{"formula": "hexagonal In3AuAl3Ge2", "sg": "P-62m", "case": "(10-10) biaxial strain, ε = -1.2%", "xc": "r²SCAN+SOC", "remark": "doubtful", "DOS within ~0.2 eV of E_F [states/eV per atom]": 0.318}
{"formula": "L10 NiPt", "sg": "P4/mmm", "experiment": "Ni0.5Pt0.5 (alloy, Fm-3m): ordered moment 0.28 μB (for Ni, magnetic diffuse neutron scattering)", "xc": "r²SCAN-L", "DOS within ~0.2 eV of E_F [states/eV per atom]": 1.177, "average v_F [10⁵ m/s]": 3.645, "spin polarisation near the Fermi level [%]": -58.43, "largest single-site spin moment (m_max) [μ_B]": 0.777}
{"formula": "monoclinic Cu4Zn2SiGeS8", "sg": "C2", "xc": "HSE06", "theoretical minimum direct band gap [eV]": 2.335}
{"formula": "triclinic Li2InAlSSe3", "sg": "P1", "xc": "GGA-PBEsol", "electron band mass [m0]": 0.27}
{"formula": "tetragonal Hg4Ag3", "sg": "I4/mmm", "xc": "OFR2", "DOS within ~0.2 eV of E_F [states/eV per atom]": 0.334}
{"formula": "rhombohedral GaAl3P3As", "sg": "R3m", "case": "at the lattice parameters of GaAl3P3Sb", "xc": "HSE06", "stiffness matrix element C13 [GPa]": 25.43, "stiffness matrix element C33 [GPa]": 145.8, "stiffness matrix element C44 [GPa]": 43.76, "VRH Poisson's ratio": 0.201, "v_L (polycrystal) [km/s]": 6.649, "isotropic aggregate V_S [km/s]": 4.066}
{"formula": "trigonal LaIrSbO6", "sg": "P-31m", "xc": "GGA-PBEsol", "formation energy per atom [eV per atom]": -1.8}
{"formula": "cubic TiNiPtAl", "sg": "F-43m", "xc": "SOGGA11", "cell volume per atom [Å^3/atom]": 14}
{"formula": "orthorhombic B4P3Bi", "sg": "Amm2", "xc": "SevenNet-l3i5 (machine-learned potential)", "frequency of the lowest Γ-point optical mode (negative values denote imaginary frequencies) [cm-1]": 121.7}
{"formula": "cubic BaFeO3", "sg": "Pm-3m", "case": "+2.4% uniaxial strain along [111], other dimensions held", "experiment": "unstrained BaFeO3 (cubic perovskite, Pm-3m): saturation moment per atom 0.7 μB (powder, in a saturating field, magnetisation)", "xc": "GGA-PBEsol", "net spin moment [Bohr magnetons per atom]": 0.7}
{"formula": "trigonal Ba3Nb2ZrO9", "sg": "P-3m1", "xc": "r²SCAN", "formation energy per atom [eV per atom]": -3.3}
{"formula": "mixed-valence perovskite CsAuBr3", "xc": "LDA", "m_h* (harmonic average over directions) [m0]": 0.188}
{"formula": "beta-NiMn", "case": "+2% [001] uniaxial strain", "experiment": "unstrained NiMn (Pm-3m): volume 13.23 Å³/atom (diffraction)", "xc": "HSE06", "cell volume per atom [Å^3/atom]": 13}
{"formula": "orthorhombic MnRh2WO8", "sg": "Cmmm", "case": "(100) biaxial strain, ε = -1.2%", "xc": "OFR2", "net spin moment [Bohr magnetons per atom]": 0.3}
{"formula": "tetragonal Ni7GaAs2", "sg": "I4/mmm", "case": "(001) biaxial strain, ε = +1%", "xc": "r²SCAN", "cell parameter a [angstrom]": 3.670, "lattice parameter c [angstrom]": 18.41, "ρ_calc [g/cm³]": 8.448, "⟨d_NN⟩ [angstrom]": 2.365, "minimum first-shell coordination distance d_min of Ga [angstrom]": 2.498, "largest Ga–ligand distance in the first coordination shell [angstrom]": 2.595}
{"formula": "In7PAs2Sb4", "sg": "R3m", "xc": "HSE06", "theoretical VBM–CBM gap [eV]": 0.0}
{"formula": "monoclinic nickel diselenide (NiSe2)", "sg": "C2/m", "case": "(001) biaxial strain, ε = +1.2%", "xc": "r²SCAN", "DOS within ~0.2 eV of E_F [states/eV per atom]": 0.533, "strain energy per atom [meV per atom]": 2.519, "⟨σ_∥⟩ (tension positive) [GPa]": 1.823}
{"formula": "tetragonal La3Ni2S6", "sg": "I4/mmm", "case": "(001) biaxial strain, ε = -2.4%", "xc": "HSE06", "strain energy per atom [meV per atom]": 15.99, "⟨σ_∥⟩ (tension positive) [GPa]": -5.012}
{"formula": "Ni5SnP", "sg": "P4/mmm", "xc": "r²SCAN", "ρ_calc [g/cm³]": 8.662, "⟨d_NN⟩ [angstrom]": 2.334, "cell parameter a [angstrom]": 3.666, "lattice parameter c [angstrom]": 6.321, "mean bond length between the Sn site and its 12 nearest neighbours [angstrom]": 2.619}
{"formula": "tetragonal Zr2Ir3CuSi4", "sg": "P-4m2", "xc": "r²SCAN", "formation energy per atom [eV per atom]": -0.8}
{"formula": "C3BrN", "sg": "P21/m", "xc": "PBEsol+D3", "remark": "doubtful", "m_h* (harmonic average over directions) [m0]": 1.142}
{"formula": "Nb3Al4", "sg": "Immm", "xc": "r²SCAN", "DOS within ~0.2 eV of E_F [states/eV per atom]": 0.492}
{"formula": "trigonal BiAs2Te3", "sg": "P-3m1", "case": "[1-100], [0001] shear strain component = +2.4%", "xc": "SCAN+rVV10", "strain energy per atom [meV per atom]": 1.966, "shear stress [GPa]": 0.989}
{"formula": "monoclinic Ag4Ge2S4TeSe", "sg": "Cm", "case": "(001) biaxial strain, ε = -1%", "xc": "r²SCAN", "cell parameter a [angstrom]": 7.105, "unit-cell parameter b [angstrom]": 11.85, "lattice parameter c [angstrom]": 6.872, "ρ_calc [g/cm³]": 5.236, "⟨d_NN⟩ [angstrom]": 2.352, "minimum first-shell coordination distance d_min of Ag [angstrom]": 2.499}
{"formula": "PbGe2Br6", "sg": "C2/m", "xc": "GGA-PBEsol", "remark": "doubtful: it relaxed to a cell whose proportions differ from the given one's by over 8%", "formation energy per atom [eV per atom]": -0.8}
{"formula": "rhombohedral InSbF6", "sg": "R-3", "xc": "DSH", "theoretical minimum direct band gap [eV]": 6.551}
{"formula": "tetragonal V2NbGe2", "sg": "P4/mbm", "xc": "MACE-MPA-0 (machine-learned potential)", "isotropic shear modulus μ (Hill approximation) [GPa]": 98.08, "modulus of elasticity (Hill average) [GPa]": 250.0, "stiffness matrix element C11 [GPa]": 321.4, "stiffness matrix element C12 [GPa]": 113.2, "stiffness matrix element C13 [GPa]": 130.2, "stiffness matrix element C33 [GPa]": 273.6}
{"formula": "tetragonal CoFeAl", "sg": "I4mm", "xc": "MACE-MPA-0 (machine-learned potential)", "formation energy per atom [eV per atom]": -0.3}
{"formula": "rhombohedral ferric bromide (FeBr3)", "sg": "R-3", "case": "under 0.5 GPa pressure", "xc": "mBEEF", "net spin moment [Bohr magnetons per atom]": 0.0}
{"formula": "tetragonal IrMn", "sg": "P4/mmm", "xc": "LDA (VWN)", "net spin moment [Bohr magnetons per atom]": 0.0}
{"formula": "monoclinic La8Cu2Ag", "sg": "C2/m", "case": "(010) biaxial strain, ε = -2.4%", "xc": "r²SCAN", "largest La–ligand distance in the first coordination shell [angstrom]": 3.828, "out-of-plane strain ε_⊥ for the (010) orientation [%]": 2.260}
{"formula": "orthorhombic BeHg3STe3", "sg": "Pmm2", "xc": "GGA-PBEsol", "R(589 nm) [%]": 38.75, "n(589 nm)": 3.542, "imaginary part of the refractive index at 589 nm": 1.582, "n(193 nm)": 1.337, "imaginary part of the refractive index at 193 nm": 2.194}